DFT results

r2SCAN predicts that AgBi<sub>3</sub>S<sub>6</sub> (P-1) has a volume of 24.8 Å³ per atom.
As measured, Si3N4 (P63/m) has a volume of 10.39 Å³/atom (150 K, diffraction). PET-OMAD-S (machine-learned potential) predicts that gamma-trisilicon tetranitride (Fd-3m) has a volume of 8.3 Å³ per atom.
PET-OMAD-S (machine-learned potential) predicts that HfTi<sub>5</sub>Mo<sub>2</sub>Ga<sub>4</sub> (C2/m) (biaxial ε<sub>∥</sub> = +0.8%, (001) plane) has a volume of 15.9 Å³ per atom.
HISS+SOC predicts that Si<sub>6</sub>CSn<sub>3</sub>Ge<sub>2</sub> (C2) has a volume of 21.2 Å³ per atom.
r2SCAN predicts that Ru<sub>2</sub>Ir<sub>2</sub>Co (Immm) has a volume of 13.3 Å³ per atom.
As measured, NaZnSb (P4/nmm) has a volume of 24.61 Å³/atom (diffraction). PBEsol gives NaZnSb (sodium zinc antimonide) (F-43m) a volume of 24.4 Å³ per atom.
r2SCAN gives WMoIrAl (F-43m) a volume of 14.8 Å³ per atom.
PET-MAD-S 1.6 (machine-learned potential) gives GaAlSb<sub>2</sub> (R3m) a volume of 29.2 Å³ per atom.
When unstrained Li2O (Fm-3m) is measured, the volume is 8.19 Å³/atom (diffraction). PBEsol gives Li<sub>2</sub>O (dilithium oxide) (P4<sub>2</sub>/mnm) (uniaxial strain ε = +1.5% along [100]) a volume of 9.4 Å³ per atom.
PBEsol gives SnSi<sub>3</sub>C<sub>6</sub> (Cm) (external pressure of 10 GPa) a volume of 9.9 Å³ per atom.
r2SCAN predicts that Y<sub>4</sub>LaAl<sub>5</sub> (P4/mmm) has a volume of 24.2 Å³ per atom.
Experiment gives GaP (F-43m) at ambient pressure a volume of 20.24 Å³/atom (diffraction). PET-MAD-S 1.6 (machine-learned potential) gives GaP (I4/m) (at 1 GPa) a volume of 18.1 Å³ per atom.
PBEsol predicts that La<sub>2</sub>NiCuC (P4/mmm) has a volume of 19.8 Å³ per atom.
r2SCAN gives GaAlB<sub>2</sub>P<sub>4</sub> (Amm2) a volume of 15.8 Å³ per atom.
r2SCAN+D3(BJ) gives BaAg<sub>2</sub>SnTe<sub>4</sub> (I222) a volume of 33.7 Å³ per atom.
PBEsol gives Sn<sub>2</sub>SiGeO<sub>8</sub> (I-4m2) a volume of 11.1 Å³ per atom.
r2SCAN predicts that BeZnSeTe (R3m) has a volume of 22.6 Å³ per atom.
PET-MAD-S 1.6 (machine-learned potential) gives NaLiZrSe<sub>3</sub> (C2/m) (biaxial ε<sub>∥</sub> = +1.6%, (001) plane) a volume of 22.8 Å³ per atom.
r2SCAN gives TiVCo<sub>2</sub>Sb<sub>2</sub> (P-4m2) a volume of 16.5 Å³ per atom.
PBEsol gives YCoAl<sub>5</sub> (P4/mmm) a volume of 16.9 Å³ per atom.
r2SCAN gives Zr<sub>4</sub>GeC<sub>2</sub>S (P-6m2) a volume of 16.1 Å³ per atom.
In experiments on unstrained WO3 (P4/ncc), the volume is 13.74 Å³/atom (diffraction). r2SCAN predicts that α-tungstia (P4/ncc) (uniaxial strain ε = -1.5% along [110]) has a volume of 13.3 Å³ per atom.
As measured, BaTiO3 (R3m) has a volume of 12.85 Å³/atom (diffraction). PBEsol predicts that rhombohedral barium metatitanate has a volume of 12.7 Å³ per atom.
HSE06 predicts that GeSn<sub>5</sub>C<sub>2</sub> (R3m) has a volume of 22.1 Å³ per atom.